Computed values

GFN1-xTB (tight binding) predicts that Pb3GeSe4 (P4/mmm) has an isotropic shear modulus μ (Hill approximation) of 33.26 GPa, a Hill Young's modulus E_H of 86.24 GPa, an elastic constant C11 of 125.1 GPa, an elastic constant C12 of 106.2 GPa, an elastic constant C13 of -4.43 GPa and an elastic constant C33 of 192.9 GPa.
MACE-MPA-0 (machine-learned potential) predicts that AlIn5P4As2 (#156) has an isotropic shear modulus μ (Hill approximation) of 27.12 GPa, a Hill Young's modulus E_H of 71.20 GPa, an elastic constant C11 of 102.1 GPa, an elastic constant C12 of 53.53 GPa, an elastic constant C13 of 35.39 GPa and an elastic constant C33 of 118.2 GPa.
PBEsol predicts that AlInO3 (#160) (in the GaAlO3 lattice) has an isotropic shear modulus μ (Hill approximation) of 93.41 GPa, a Hill Young's modulus E_H of 256.3 GPa, an elastic constant C11 of 447.4 GPa, an elastic constant C12 of 320.1 GPa and an elastic constant C13 of 239.4 GPa.
GFN1-xTB (tight binding) gives InP (#194) an isotropic shear modulus μ (Hill approximation) of 41.90 GPa, a Hill Young's modulus E_H of 109.1 GPa and an energy difference ΔE with respect to the zincblende phase of 108.4 meV per atom. Experimentally, InP (F-43m) has a shear modulus of 34.3 GPa (isotropic average of measured elastic constants) and a Young's modulus of 89 GPa.
PET-OMat-S (machine-learned potential) predicts that Cd2Pt2VCr (#160) (remark: not the ground state) has an isotropic shear modulus μ (Hill approximation) of 12.31 GPa, a Hill Young's modulus E_H of 35.52 GPa, an elastic constant C11 of 118.3 GPa, an elastic constant C12 of 85.18 GPa, an elastic constant C13 of 100.7 GPa and an elastic constant C33 of 143.4 GPa.
PBEsol gives Y2O3 (P-4m2) an isotropic shear modulus μ (Hill approximation) of 47.84 GPa, a Hill Young's modulus E_H of 126.3 GPa, an elastic constant C11 of 197.6 GPa, an elastic constant C12 of 109.3 GPa and an elastic constant C13 of 57.80 GPa. As measured, Y2O3 (Ia-3) has a Young's modulus of 175 GPa (298 K). As measured, Y2O3 (cubic, Ia-3) has a shear modulus of 66.3 GPa.
MACE-MPA-0 (machine-learned potential) gives Cd3CoO4 (#6) an isotropic shear modulus μ (Hill approximation) of 20.97 GPa, a Hill Young's modulus E_H of 58.75 GPa, a highest phonon frequency at q = 0 for the cell used in the calculation of 476.3 1/cm, a VRH Poisson's ratio of 0.401, a speed of sound (longitudinal, polycrystalline) of 4.561 km s⁻¹ and a transverse wave speed c_T in a polycrystalline solid of 1.855 km s⁻¹.
PET-OMat-S (machine-learned potential) predicts that TiNi6Ge3Si3 (P-6m2) has an isotropic shear modulus μ (Hill approximation) of 73.65 GPa, a Hill Young's modulus E_H of 191.1 GPa, an elastic constant C11 of 224.1 GPa, an elastic constant C12 of 108.5 GPa, an elastic constant C13 of 107.6 GPa and an elastic constant C33 of 343.4 GPa.
PET-OMat-S (machine-learned potential) gives WTa2N3 (P-6m2) an isotropic shear modulus μ (Hill approximation) of 195.2 GPa, a Hill Young's modulus E_H of 492.3 GPa, an elastic constant C11 of 625.7 GPa, an elastic constant C12 of 202.9 GPa, an elastic constant C13 of 188.8 GPa and an elastic constant C33 of 683.2 GPa.
PBEsol predicts that rock-salt SnTe (Fm-3m) has an isotropic shear modulus μ (Hill approximation) of 31.40 GPa, a Hill Young's modulus E_H of 77.34 GPa, an elastic constant C11 of 137.7 GPa, an elastic constant C12 of 3.19 GPa, an elastic constant C44 of 17.80 GPa and a speed of sound (longitudinal, polycrystalline) of 3.695 km s⁻¹. Measurements on it find a shear modulus of 19.7 GPa (ultrasonic pulse echo), a Young's modulus of 51.2 GPa (ultrasonic pulse echo), a C11 of 109.3 GPa (298 K), a C12 of 2.1 GPa (298 K), a C44 of 9.69 GPa (298 K) and a longitudinal speed of sound of 3250 m/s (ultrasonic pulse echo).
PET-MAD-S 1.6+D3(BJ) (machine-learned potential) predicts that wurtzite GaAs (#186) has an isotropic shear modulus μ (Hill approximation) of 40.84 GPa, a Hill Young's modulus E_H of 101.6 GPa, an elastic constant C11 of 126.1 GPa, an elastic constant C12 of 43.41 GPa, an elastic constant C13 of 27.36 GPa and an elastic constant C33 of 147.6 GPa. Experimentally, GaAs (F-43m) has a shear modulus of 46.6 GPa and a Young's modulus of 119 GPa (single crystal).
PET-MAD-S 1.6 (machine-learned potential) gives Ga2InSb2As (#8) an isotropic shear modulus μ (Hill approximation) of 28.63 GPa, a Hill Young's modulus E_H of 72.08 GPa, a VRH Poisson's ratio of 0.259, an empirical-model Hv of 4.323 GPa, a speed of sound (longitudinal, polycrystalline) of 3.983 km s⁻¹ and a transverse wave speed c_T in a polycrystalline solid of 2.273 km s⁻¹.